First-principles data

When Ag1 C1 N1 S1 (space group Cm) is calculated with HSE06, the theoretical VBM–CBM gap is 3.38 eV. Experimentally, Ag1 C1 N1 S1 (C2/c) has a band gap of 3.4 eV (powder, nanostructure, diffuse reflectance). When As1 Ga2 N1 (space group R3m) (pressure: 6 GPa) is calculated with HISS, the theoretical VBM–CBM gap is 0.00 eV. When Mg1 O6 V2 (space group C2/m) (-2.4% (010) biaxial strain) is calculated with r2SCANh, the theoretical VBM–CBM gap is 4.02 eV. When Mo1 Te4 V1 (space group P-6m2) (uniaxial [1-100] strain of -3%) is calculated with GW (G₀W₀@r2SCAN) (remark: doubtful: the gap is so narrow that the bands may be crossed or inverted), the theoretical VBM–CBM gap is 0.14 eV. When Co1 Ni3 Sc6 Zn2 (space group I4mm) (ε_biax = +1.6% in the (001) plane, all other strains zero) is calculated with HSE06, the theoretical VBM–CBM gap is 0.00 eV. When Ag1 S6 Sb3 (space group C2/m) is calculated with HISS, the theoretical VBM–CBM gap is 0.93 eV. We ran HSE06 on LaIn (space group Imma) and found that its theoretical VBM–CBM gap is 0.00 eV. We ran HSE06 on Pb4Te2Br3Cl (space group Cm) and found that its theoretical VBM–CBM gap is 2.28 eV. When Al4 C2 Mn1 V3 Y2 (space group Fmmm) is calculated with r²SCAN (remark: not the ground state), the theoretical VBM–CBM gap is 0.00 eV. We ran HSE06 on beta-Si3N4 (+2.25% shear deformation between [0001] and [11-20]) and found that its theoretical VBM–CBM gap is 5.79 eV. Experimentally, unstrained Si3N4 (amorphous) has a band gap of 5.0 eV (298 K). When wolframite-type InVO4 (space group P2/c) is calculated with DD-RSH-CAM, the theoretical VBM–CBM gap is 3.97 eV. When Cl2 F4 Rb2 Zr1 (space group C2/m) is calculated with HSE06, the theoretical VBM–CBM gap is 6.74 eV.